Ga3AlAs3Bi (R3m)
functional: LDA
remark: doubtful: it includes the strain energy of another functional's geometry
E<sub>form</sub>: -0.19 eV/atom

In<sub>2</sub>ZnLi<sub>2</sub>Se<sub>4</sub>S (Cm)
functional: r2SCAN
m<sub>h</sub>* (harmonic average over directions): 0.478 mₑ
isotropic shear modulus μ (Hill approximation): 18.17 GPa
Hill-averaged Young's modulus: 47.42 GPa
Hill-averaged Poisson ratio: 0.305
longitudinal sound speed in the polycrystalline material: 3.834 km s⁻¹

BiYNa<sub>2</sub>Se<sub>4</sub> (P2/m)
functional: PBEsol
volume per atom: 25.7 Å³/atom

NiAs-type SnPt, +0.75% isotropic strain within the (0001) plane
functional: r2SCAN
volume per atom: 20.5 Å³/atom
experimental value: unstrained SnPt (P63/mmc): volume = 19.78 Å³/atom (diffraction)

SrCdC2N4 (R-3m), 1 + 1 superlattice
functional: HSE06
calculated bandgap energy: 4.02 eV

GaZn<sub>2</sub>Ca<sub>3</sub> (P4/mmm), +0.5% isotropic strain within the (100) plane
functional: r2SCAN+SOC
volume per atom: 24.5 Å³/atom

NiIr (Pm-3m)
functional: WC
density of electronic states g(E) within roughly 0.2 eV on either side of the Fermi level: 1.162 states/eV per atom
mean Fermi speed: 4.031 10⁵ m/s

SrPdAs (Cmcm)
functional: optB88-vdW
volume per atom: 24.3 Å³/atom

Zr2SSe2Te (Cm), -0.5% uniaxial strain along [010]
functional: GAM
calculated bandgap energy: 0.00 eV

LuFe2Si2 (I4/mmm)
functional: TM
density of electronic states g(E) within roughly 0.2 eV on either side of the Fermi level: 0.996 states/eV per atom

KMgPCl6 (P312), +3.6% biaxial strain in the (10-10) plane
functional: PBEsol
remark: without LO-TO splitting
highest optical phonon frequency at Γ: 369 cm^-1

ordered LaTe<sub>0.5</sub>S<sub>0.5</sub> (P6<sub>3</sub>/mmc)
functional: PBEsol
remark: doubtful
ab-plane electron-phonon resistivity at room temperature: 25.78 micro-ohm cm
c-axis ρ<sub>e</sub>-ph at room temperature: 112.7 micro-ohm cm
electron-phonon coupling strength λ: 0.129
electron MFP at room temperature: 14.88 nm

NiO (R-3m), -1% uniaxial strain along [1-100]
functional: PBEsol+SOC
magnetic moment per atom: 0.00 μ_B/atom

Ti<sub>5</sub>Si (R32)
functional: vdW-DF2
volume per atom: 17.1 Å³/atom

SnPt<sub>2</sub>ZrCa (I-4m2)
functional: PBEsol
remark: without LO-TO splitting
highest optical phonon frequency at Γ: 218 cm^-1

TiHf<sub>2</sub>SiO<sub>8</sub> (Cmm2)
functional: PBEsol
minimum optical phonon frequency ω<sub>min</sub> at the Γ point (imaginary modes negative): 41.27 cm^-1

CuZr<sub>2</sub>Hf (P4/mmm)
functional: LDA
volume per atom: 18.7 Å³/atom

VTiS<sub>2</sub>Te<sub>2</sub> (P-6m2), keeping the TiMoS<sub>2</sub>Te<sub>2</sub> lattice
functional: HSE06
density of electronic states g(E) within roughly 0.2 eV on either side of the Fermi level: 0.324 states/eV per atom
degree of spin polarisation around E<sub>F</sub>: -79.99 %
largest local spin magnetic moment μ<sub>spin</sub>: 1.538 μB

ordered Rb0.5K0.5SnSb (P4mm, No. 99)
functional: r2SCAN
density of electronic states g(E) within roughly 0.2 eV on either side of the Fermi level: 0.443 states/eV per atom

Ge3SnO6 (R-3)
functional: v2-sregTM
m<sub>h</sub>* (harmonic average over directions): 1.715 mₑ

CdO (P6<sub>3</sub>/m)
functional: PBEsol
minimum optical phonon frequency ω<sub>min</sub> at the Γ point (imaginary modes negative): 40.73 cm^-1

In<sub>2</sub>YKCl<sub>6</sub> (R3)
functional: r2SCANh
volume per atom: 32.5 Å³/atom

ordered Sr<sub>0.5</sub>Ca<sub>0.5</sub>O<sub>2</sub> (C2), +1.5% isotropic strain within the (001) plane
functional: r2SCAN
remark: without LO-TO splitting
highest optical phonon frequency at Γ: 875 cm^-1

Li2O (Fm-3m), +0.8% biaxial strain in the (110) plane
functional: rigid-ion Morse (force field)
energy difference ΔE with respect to the unstrained lattice: 0.718 meV atom⁻¹
mean in-plane normal stress in the tension-positive convention: 1.728 GPa